Simulation summary

compound  space group  system  theory  remark  result  experiment
Mg4TaAg5  P4/mmm  -  PET-OMat-S (machine-learned potential)  -  shear modulus (Hill average) 26.86 GPa; Young's modulus (Hill average) 71.96 GPa; elastic constant C11 106.3 GPa; elastic constant C12 49.53 GPa; elastic constant C13 70.83 GPa; elastic constant C33 79.09 GPa  -
BaCu2Se4  I41/a  -  MACE-MPA-0 (machine-learned potential)  -  shear modulus (Hill average) 9.94 GPa; Young's modulus (Hill average) 27.47 GPa; elastic constant C11 48.68 GPa; elastic constant C12 25.51 GPa; elastic constant C13 32.01 GPa; elastic constant C33 90.63 GPa  -
Ga6P4SbAs  C222, #21  -  PET-OMAD-S (machine-learned potential)  -  shear modulus (Hill average) 40.25 GPa; Young's modulus (Hill average) 101.5 GPa; Poisson's ratio (Hill average) 0.262; Vickers hardness (empirical estimate) 6.078 GPa; longitudinal speed of sound in a polycrystal 5.151 km/s; transverse speed of sound in a polycrystal 2.927 km/s  -
TiFe2Ga  Fm-3m, #225  -  SevenNet-0 (machine-learned potential)  doubtful: the cell is unstable against strain in DFT  shear modulus (Hill average) 44.30 GPa; Young's modulus (Hill average) 122.3 GPa; elastic constant C11 221.0 GPa; elastic constant C12 146.3 GPa; elastic constant C44 49.69 GPa; Poisson's ratio (Hill average) 0.381  -
Ag5Al7  Amm2, #38  -  MACE-MPA-0 (machine-learned potential)  -  shear modulus (Hill average) 22.57 GPa; Young's modulus (Hill average) 61.89 GPa; Poisson's ratio (Hill average) 0.371; longitudinal speed of sound in a polycrystal 4.278 km/s; transverse speed of sound in a polycrystal 1.937 km/s; elastic Debye temperature 254.1 K  -
RuSe2  Pa-3  -  optB88-vdW  -  shear modulus (Hill average) 90.10 GPa; Young's modulus (Hill average) 220.6 GPa; elastic constant C11 294.7 GPa; elastic constant C12 52.64 GPa; elastic constant C44 73.84 GPa  -
ordered SiAs0.5P0.5  Amm2, #38  -  PET-MAD-S 1.6 (machine-learned potential)  -  shear modulus (Hill average) 55.74 GPa; Young's modulus (Hill average) 138.5 GPa; Poisson's ratio (Hill average) 0.242; longitudinal speed of sound in a polycrystal 6.458 km/s; transverse speed of sound in a polycrystal 3.765 km/s; elastic Debye temperature 482.5 K  -
Cu2SnS3  P-3m1, #164  keeping the Cd2SnS3 lattice  PET-MAD-S 1.6 (machine-learned potential)  -  shear modulus (Hill average) 15.57 GPa; Young's modulus (Hill average) 38.35 GPa; elastic constant C11 98.33 GPa; elastic constant C12 19.56 GPa; elastic constant C13 -1.46 GPa; elastic constant C33 28.93 GPa  -
BeSnPSb  Cc  on the lattice of BeSnPAs  PET-OMAD-S (machine-learned potential)  -  shear modulus (Hill average) 35.71 GPa; Young's modulus (Hill average) 95.44 GPa; Poisson's ratio (Hill average) 0.336; longitudinal speed of sound in a polycrystal 5.067 km/s; transverse speed of sound in a polycrystal 2.517 km/s; elastic Debye temperature 306.5 K  -
ordered Cd0.75Zn0.25Se0.75Te0.25  Pmm2, #25  -  PBEsol  -  shear modulus (Hill average) 17.04 GPa; Young's modulus (Hill average) 46.07 GPa; Poisson's ratio (Hill average) 0.351; longitudinal speed of sound in a polycrystal 3.625 km/s; transverse speed of sound in a polycrystal 1.735 km/s  -
NaAg2GaCl6  R3  on the lattice of NaAg2InCl6  PBEsol  -  shear modulus (Hill average) 6.59 GPa; Young's modulus (Hill average) 18.21 GPa; elastic constant C11 41.27 GPa; elastic constant C12 27.96 GPa; elastic constant C13 16.14 GPa  -
TiAg  R-3m, #166  -  EAM (force field)  -  shear modulus (Hill average) 31.13 GPa; Young's modulus (Hill average) 85.26 GPa; energy relative to the P4/mmm structure -23.68 meV/atom; Poisson's ratio (Hill average) 0.369; longitudinal speed of sound in a polycrystal 4.535 km/s; transverse speed of sound in a polycrystal 2.063 km/s  -
cubic KTaO3  -  starting from the Pm-3m structure  r2SCAN  -  shear modulus (Hill average) 135.0 GPa; Young's modulus (Hill average) 333.6 GPa; elastic constant C11 462.9 GPa; elastic constant C12 84.03 GPa; elastic constant C44 107.3 GPa  shear modulus = 124 GPa, Young's modulus = 316 GPa, C11 = 434.4 GPa (cubic perovskite, single crystal, Brillouin scattering), C12 = 102.7 GPa (cubic perovskite, single crystal, Brillouin scattering), C44 = 109 GPa (at room temperature)
Fe2Co5Ni2Si  P4/mmm  -  PET-OMat-S (machine-learned potential)  -  shear modulus (Hill average) 76.12 GPa; Young's modulus (Hill average) 201.4 GPa; elastic constant C11 302.7 GPa; elastic constant C12 96.00 GPa; elastic constant C13 167.9 GPa; elastic constant C33 238.2 GPa  -
Rb5RhSO2  P4/mmm, #123  -  PBEsol  -  shear modulus (Hill average) 10.58 GPa; Young's modulus (Hill average) 27.59 GPa; elastic constant C11 42.85 GPa; elastic constant C12 6.86 GPa; elastic constant C13 12.93 GPa; elastic constant C33 65.96 GPa  -
ordered PtNiGe1.5Si0.5  Pm, #6  -  PET-OMat-S (machine-learned potential)  -  shear modulus (Hill average) 50.85 GPa; Young's modulus (Hill average) 135.8 GPa; Poisson's ratio (Hill average) 0.335; longitudinal speed of sound in a polycrystal 4.434 km/s; transverse speed of sound in a polycrystal 2.207 km/s; elastic Debye temperature 299.1 K  -
CO2-V  -  -  GAM  -  shear modulus (Hill average) 135.0 GPa; Young's modulus (Hill average) 313.7 GPa; elastic constant C11 324.5 GPa; elastic constant C12 -20.29 GPa; elastic constant C13 125.7 GPa  CO2 (solid, Pa-3): Young's modulus = 13.12 GPa (80 K)
Zr2Fe2Cu  C2/c  -  PET-OMat-S (machine-learned potential)  -  shear modulus (Hill average) 39.56 GPa; Young's modulus (Hill average) 108.1 GPa; Poisson's ratio (Hill average) 0.366; longitudinal speed of sound in a polycrystal 4.972 km/s; transverse speed of sound in a polycrystal 2.284 km/s; elastic Debye temperature 306.2 K  -
MgNiPt3S5O3  Cm, #8  -  PET-OMat-S (machine-learned potential)  -  shear modulus (Hill average) 32.48 GPa; Young's modulus (Hill average) 83.02 GPa; Poisson's ratio (Hill average) 0.278; longitudinal speed of sound in a polycrystal 4.055 km/s; transverse speed of sound in a polycrystal 2.248 km/s; elastic Debye temperature 287.6 K  -
KNa2P  Pmmn, #59  -  PBEsol  -  shear modulus (Hill average) 10.71 GPa; Young's modulus (Hill average) 26.69 GPa; Poisson's ratio (Hill average) 0.246; longitudinal speed of sound in a polycrystal 4.257 km/s; transverse speed of sound in a polycrystal 2.471 km/s  -
RbNaIrF6  P312, #149  -  PBEsol  -  shear modulus (Hill average) 8.71 GPa; Young's modulus (Hill average) 23.11 GPa; elastic constant C11 35.95 GPa; elastic constant C12 20.07 GPa; elastic constant C13 16.18 GPa; elastic constant C33 26.53 GPa  -
La4Zn4InGa3  Pm  -  PET-OMat-S (machine-learned potential)  -  shear modulus (Hill average) 33.33 GPa; Young's modulus (Hill average) 82.11 GPa; Poisson's ratio (Hill average) 0.232; longitudinal speed of sound in a polycrystal 3.780 km/s; transverse speed of sound in a polycrystal 2.233 km/s; elastic Debye temperature 256.7 K  -
AuInO2  R-3m, #166  -  MACE-MPA-0 (machine-learned potential)  -  shear modulus (Hill average) 37.25 GPa; Young's modulus (Hill average) 100.2 GPa; elastic constant C11 144.1 GPa; elastic constant C12 66.54 GPa; elastic constant C13 84.55 GPa; elastic constant C33 249.9 GPa  -
Ta3PdAu2  P4/mmm, #123  -  MACE-MPA-0 (machine-learned potential)  -  shear modulus (Hill average) 69.92 GPa; Young's modulus (Hill average) 189.1 GPa; elastic constant C11 307.3 GPa; elastic constant C12 166.4 GPa; elastic constant C13 169.6 GPa; elastic constant C33 293.5 GPa  -
Co2Pt2PdMn2Ni  C2/m, #12  -  PET-OMat-S (machine-learned potential)  -  shear modulus (Hill average) 96.81 GPa; Young's modulus (Hill average) 232.0 GPa; Poisson's ratio (Hill average) 0.198; longitudinal speed of sound in a polycrystal 4.569 km/s; transverse speed of sound in a polycrystal 2.803 km/s; elastic Debye temperature 389.8 K  -
LaLuAl2O6  P-3m1, #164  -  MACE-MPA-0 (machine-learned potential)  -  shear modulus (Hill average) 60.21 GPa; Young's modulus (Hill average) 159.4 GPa; elastic constant C11 182.2 GPa; elastic constant C12 113.5 GPa; elastic constant C13 136.3 GPa; elastic constant C33 257.2 GPa  -
Fe3Co4Si  I4_1/amd, #141  -  MACE-MPA-0 (machine-learned potential)  -  shear modulus (Hill average) 101.1 GPa; Young's modulus (Hill average) 261.8 GPa; highest zone-centre vibration of the computed cell 311.5 cm⁻¹; energy relative to the P4/mmm order -1.618 meV/atom; Poisson's ratio (Hill average) 0.295; longitudinal speed of sound in a polycrystal 6.632 km/s  -
ordered CdS0.25Se0.25Te0.5  P-4m2, #115  -  Stillinger-Weber (force field)  -  shear modulus (Hill average) 25.37 GPa; Young's modulus (Hill average) 64.75 GPa; elastic constant C11 80.39 GPa; elastic constant C12 26.50 GPa; elastic constant C13 35.79 GPa; elastic constant C33 77.55 GPa  -
Mo3Cr2  P4/mmm, #123  -  PET-OMat-S (machine-learned potential)  -  shear modulus (Hill average) 103.8 GPa; Young's modulus (Hill average) 271.6 GPa; elastic constant C11 418.9 GPa; elastic constant C12 140.0 GPa; elastic constant C13 144.4 GPa; elastic constant C33 422.4 GPa  -
C5H4Cl2OS2  C2/c  on the lattice of C5H4Br2OS2  r²SCAN+D3(BJ)  -  shear modulus (Hill average) 5.59 GPa; Young's modulus (Hill average) 13.58 GPa; Poisson's ratio (Hill average) 0.215  -
In5AlAs4Sb2  P3m1, #156  -  PET-OMAD-S (machine-learned potential)  -  shear modulus (Hill average) 22.69 GPa; Young's modulus (Hill average) 59.09 GPa; elastic constant C11 82.49 GPa; elastic constant C12 34.20 GPa; elastic constant C13 30.13 GPa; elastic constant C33 93.96 GPa  -
Sr2ZrSnO6  P21/c  -  SevenNet-0 (machine-learned potential)  -  shear modulus (Hill average) 75.61 GPa; Young's modulus (Hill average) 193.3 GPa; Poisson's ratio (Hill average) 0.278; longitudinal speed of sound in a polycrystal 6.578 km/s; transverse speed of sound in a polycrystal 3.647 km/s; elastic Debye temperature 501.2 K  -